Crystal	Space group	Case	Functional	Remark	Result	measured
Ba2HfO4	I4/mmm	-	r²SCAN	-	total (electronic + ionic) dielectric constant 29.0	-
L12 Ni$_3$Ge	-	-	r2SCAN+rVV10	-	electronic DOS in a window of about ±0.4 eV centered on the Fermi energy 0.631 states/eV per atom	-
LaPd$_4$Pt	Cmmm	-	r²SCAN	-	electronic DOS in a window of about ±0.2 eV centered on the Fermi energy 0.698 states/eV per atom; intraband plasma frequency ω$_p$ (isotropic average) 4.355 eV; (ρλ)_avg over directions 11.77 10⁻¹⁶ Ω m²	-
ordered Ta$_{0.5}$Nb$_{0.5}$GeSi	Amm2	-	mBEEF	-	formation enthalpy -0.27 eV/atom	-
alpha-PbO2-type SnO$_2$	-	+0.8% equibiaxial strain in (001)	HSE12	-	calculated lowest direct bandgap 3.571 eV	SnO2 (Pbcn): band gap 3.74 eV (film, optical transmission)
ordered SrNiSi$_{2.5}$Ge$_{0.5}$	Amm2	under 2 GPa	r²SCAN	without LO-TO splitting	ω$_{max}$(Γ) 358 1/cm	-
orthorhombic OsB$_2$	-	+1% equibiaxial strain in (001)	rMS-RPBEl	-	electronic DOS in a window of about ±0.2 eV centered on the Fermi energy 0.202 states/eV per atom; strain-induced change in total energy 3.780 meV per atom; average in-plane stress (σ$_{xx}$ + σ$_{yy}$)/2 (tensile > 0) 6.587 GPa	-
ordered Al$_{0.5}$Sc$_{0.5}$N	C2/m	-3% equibiaxial strain in (100)	SevenNet-l3i5 (machine-learned potential)	-	volume 9.7 Å³/atom	-
ordered Y$_2$Se$_{1.5}$S$_{1.5}$	Pmc2$_1$	in the unit cell of La$_4$Se$_3$S$_3$	HSE06	doubtful: a control may not isolate what it is meant to, or may not be quite as described	calculated bandgap energy 1.92 eV	-
Ti$_4$GaGeN$_2$	P-6m2	-	r²SCAN	-	volume 12.8 Å³/atom	-
Zr$_2$TaC$_2$	C2/c	in the unit cell of Ti$_2$TaC$_2$	r²SCAN	-	electronic DOS in a window of about ±0.2 eV centered on the Fermi energy 0.384 states/eV per atom	-
NiSi$_2$	Cmce	-	vdW-DF2	-	volume 14.3 Å³/atom	NiSi2 (Fm-3m): volume 13.17 Å³/atom (diffraction)
Mo2SeTe3	Pm	+3% uniaxial strain along [100], other dimensions held	r2SCAN+D3(BJ)	without LO-TO splitting	ω$_{max}$(Γ) 312 1/cm	-
AgRhSe$_2$	R-3m	-	MS0	-	volume 19.3 Å³/atom	-
Zr$_2$Co$_2$BiSb	P-4m2	superlattice with a 1 + 1 repeat	r2SCAN+SOC	doubtful	average electron effective mass 1.62 mₑ	-
SrCaSF$_2$	I4mm	superlattice with a 1 + 1 repeat	PBEsol	-	formation enthalpy -3.16 eV/atom	-